Simulation summary

* KNa3Se2 in P-4m2: DFT (PBE) density 2.474 g/cm³, mean distance to the nearest neighbour 3.049 Å, lattice constant a 5.018 Å, lattice constant c 7.093 Å, mean distance from K to its 4 nearest neighbours 3.150 Å, mean distance from Na to its 4 nearest neighbours 3.049 Å
* MgZnSiO4 in Imma: DFT (PBEsol) density 4.510 g/cm³, mean distance to the nearest neighbour 1.785 Å, lattice constant a 5.705 Å, lattice constant b 5.785 Å, lattice constant c 8.111 Å, mean distance from Si to its 4 nearest neighbours 1.668 Å
* Al8CoCuPt2 in Cmmm, no. 65: DFT (PBE) density 6.008 g/cm³, mean distance to the nearest neighbour 2.515 Å, lattice constant a 5.599 Å, lattice constant b 8.480 Å, lattice constant c 8.481 Å, mean distance from Pt to its 10 nearest neighbours 2.607 Å
* ordered In0.75Ga0.25P in P-43m, no. 215: DFT (PBEsol) density 4.668 g/cm³, mean distance to the nearest neighbour 2.442 Å, lattice constant a 5.763 Å, mean distance from In to its 4 nearest neighbours 2.534 Å, mean distance from Ga to its 4 nearest neighbours 2.387 Å
* Bi2HfSb4Sr in P4/mmm, no. 123: DFT (PBEsol) density 8.948 g/cm³, mean distance to the nearest neighbour 3.226 Å, lattice constant a 5.176 Å, lattice constant c 8.111 Å, mean distance from Bi to its 8 nearest neighbours 3.292 Å, mean distance from Sb to its 8 nearest neighbours 3.292 Å
* Ge3Pd3PtSi in Imm2, no. 44: DFT (r2SCAN) density 10.22 g/cm³, mean distance to the nearest neighbour 2.516 Å, lattice constant a 4.920 Å, lattice constant b 4.940 Å, lattice constant c 10.16 Å, mean distance from Pd to its 6 nearest neighbours 2.585 Å
* C5Hf2Ta2W in Imm2, no. 44: DFT (PBEsol) density 14.21 g/cm³, mean distance to the nearest neighbour 2.224 Å, lattice constant a 3.166 Å, lattice constant b 4.486 Å, lattice constant c 15.85 Å, mean distance from Ta to its 6 nearest neighbours 2.237 Å
* Ba2O6SnZr in Fm-3m, no. 225: DFT (r2SCAN) density 6.654 g/cm³, mean distance to the nearest neighbour 2.251 Å, lattice constant a 8.337 Å, mean distance from Ba to its 8 nearest neighbours 2.948 Å
* Fe9MnN3Ti2 in P-3m1, no. 164: DFT (PBEsol) density 7.615 g/cm³, mean distance to the nearest neighbour 1.994 Å, lattice constant a 5.229 Å, lattice constant c 6.404 Å, mean distance from Mn to its 12 nearest neighbours 2.635 Å, mean distance from Ti to its 12 nearest neighbours 2.604 Å
* Ge4Si4Ta3W in Cm, no. 8: DFT (r2SCAN) density 10.42 g/cm³, mean distance to the nearest neighbour 2.678 Å, lattice constant a 8.843 Å, lattice constant b 3.313 Å, lattice constant c 12.89 Å, β of the conventional cell 107.6 °
* HfSSe3Sn in P1, no. 1: DFT (PBEsol) density 7.073 g/cm³, mean distance to the nearest neighbour 2.626 Å, lattice constant a 6.112 Å, lattice constant b 6.592 Å, lattice constant c 6.606 Å, mean distance from S to its 3 nearest neighbours 2.629 Å
* BrCa4ClF6 in Pm, no. 6: DFT (PBEsol) density 3.153 g/cm³, mean distance to the nearest neighbour 2.356 Å, lattice constant a 6.655 Å, lattice constant b 3.844 Å, lattice constant c 8.324 Å, β of the conventional cell 105.5 °
* La4Sn3 in I-43d: DFT (PBEsol) density 6.703 g/cm³, mean distance to the nearest neighbour 3.225 Å, lattice constant a 9.668 Å, mean distance from Sn to its 8 nearest neighbours 3.350 Å
* PbSb2O6-type O6Sb2Sr in P-31m, no. 162: DFT (PBEsol) density 5.412 g/cm³, mean distance to the nearest neighbour 2.066 Å, lattice constant a 5.304 Å, lattice constant c 5.378 Å, mean distance from Sb to its 6 nearest neighbours 2.007 Å [experiment: a = 5.272, c = 5.366 Å]
* AlGaPAs in Pmc21: DFT (PBEsol) density 3.912 g/cm³, mean distance to the nearest neighbour 2.386 Å, lattice constant a 3.923 Å, lattice constant b 6.790 Å, lattice constant c 6.458 Å, mean distance from Al to its 4 nearest neighbours 2.405 Å
* Al2N6Sc3Y in C2, no. 5: DFT (PBE) density 4.424 g/cm³, mean distance to the nearest neighbour 2.087 Å, lattice constant a 5.401 Å, lattice constant b 9.727 Å, lattice constant c 5.399 Å, β of the conventional cell 106.8 °